First-principles data

When trigonal SnGe2O6 [P-31m] is calculated with PBEsol, the cell volume per atom is 10 A^3/atom. When rhombohedral Ga4AlP2As3 [R3m] (under biaxial strain of +1.5% in the (0001) plane) is calculated with PBEsol, the cell volume per atom is 22 A^3/atom. When ilmenite-type LiTaO3 [R-3] is calculated with PBEsol, the cell volume per atom is 11 A^3/atom. Experiment gives LiTaO3 (R3c) a volume of 10.57 Å³/atom (293 K, diffraction). We ran PBEsol on triclinic intermetallic W4Nb [P-1] and found that its cell volume per atom is 16 A^3/atom. When BaPd2Al [Pmmn] is calculated with N12, the cell volume per atom is 23 A^3/atom. When monoclinic GaSbTa2O8 [P2] is calculated with HSE06, the cell volume per atom is 12 A^3/atom. When CuAl4GaO8 [R3m] is calculated with PBEsol, the cell volume per atom is 9 A^3/atom. We ran rSCAN on rock-salt InN and found that its cell volume per atom is 13 A^3/atom. Experiment gives InN (P63mc) a volume of 15.39 Å³/atom (diffraction).